formula  symmetry  case  theory  calculated lowest direct band-gap energy E_dir [eV]  observed
Y2Se3  Fddd  (001) face, 12.1-Å-thick slab  HISS  3.069  -
HfSnO4  P2/c  (001) face, 10.5-Å-thick slab  HISS  5.017  -
Cd3ZnSTe3  R3m  (11-20) face, 6.6-Å-thick slab  optPBE-vdW  1.442  -
SrAu2SiSe4  I222  (100) surface, 6.6 Å film  HISS  3.638  -
AgNO3  P21212  (001) surface, 10.2 Å film  HSEsol  4.050  -
KLiPdCl6  P312  (11-20) face, 9.4-Å-thick slab  HLE16  0.345  -
BeCdO2  I-42d  -  hybrid DFT (HSE06)  3.029  -
half-Heusler LiMgN  -  (110) face, 5.3-Å-thick slab  sX-LDA  1.645  bulk LiMgN (alloy, Fm-3m): band gap = 3.2 eV (photoacoustic spectroscopy)
vacancy-ordered double perovskite K2TiCl6  Fm-3m  -  HISS  4.153  -
Al2Si2O7  -  thin film exposing the (010) face, roughly 12 angstroms thick, using the ordered phase's crystallographic axes  hybrid DFT (HSE06)  6.626  -
Tl2ZnF4  I4/mmm  (001) face, 6.9-Å-thick slab  HISS  5.810  -
CdHgSSe  Pmn21  (100) face, 10.6-Å-thick slab  DFT (PBEsol)  1.028  -
Si2Se  Cmcm  2D slab, 3-layer stack  hybrid DFT (HSE06)  0.601  -
Bi2In3SbTe9  Cm  -  HSE06+D3  0.833  -
RbScGeBr6  P312  (11-20) face, 3.5-Å-thick slab  sX-LDA  3.327  -
TaMoReSe6  Cm  2D slab, 3-layer stack  HSE06+D3  1.458  -
AgHg2AlS4  I-42m  (100) face, 14.4-Å-thick slab  DFT (r2SCAN)  1.427  -
Al2SiTe  I-42d  (110) face, 18.9-Å-thick slab  DFT (r2SCAN)  1.127  -
BaCuAs  P213  (001) face, 16.5-Å-thick slab  mTASK  1.572  -
celestine (SrSO4)  Pnma  (001) face, 6.9-Å-thick slab  hybrid DFT (HSE06)  6.832  -
RbMgSb  P4/nmm  (100) face, 7.3-Å-thick slab  DFT (PBEsol)  0.750  -
Li3LaAs2  P-3m1  (10-10) face, 11.2-Å-thick slab  hybrid DFT (HSE06)  0.983  -
Cd2ZnSeTe2  Cmc21  (100) face, 13.2-Å-thick slab  hybrid DFT (HSE06)  2.223  -
PbCd3S4  Cm  (010) surface, 10.5 Å film  HISS+SOC  2.610  -
TlF  Pbcm  2D slab, 2-layer stack  rev-vdW-DF2  3.314  -
KGaPo2  I4/mcm  (101) face, 11.0-Å-thick slab  TM  1.290  -
SrH2PbO2Br2  Cm  -  sX-LDA  3.919  -
MgAcReO6  P312  (11-20) face, 5.2-Å-thick slab  revTPSS  1.714  -
In2AlAs2Sb  I-4m2  (100) surface, 6.5 Å film  hybrid DFT (HSE06)  1.164  -
K4AgCl5  I4  (110) face, 13.5-Å-thick slab  hybrid DFT (HSE06)  4.613  -
scheelite LuPO4  -  (001) face, 11.0-Å-thick slab  HISS  7.650  bulk LuPO4 (I41/amd): band gap = 8.27 eV (approximate value)
AgAlTe2  Pmn21  (110) face, 7.9-Å-thick slab  DFT (r2SCAN)  1.937  bulk AgAlTe2 (I-42d): band gap = 2.3 eV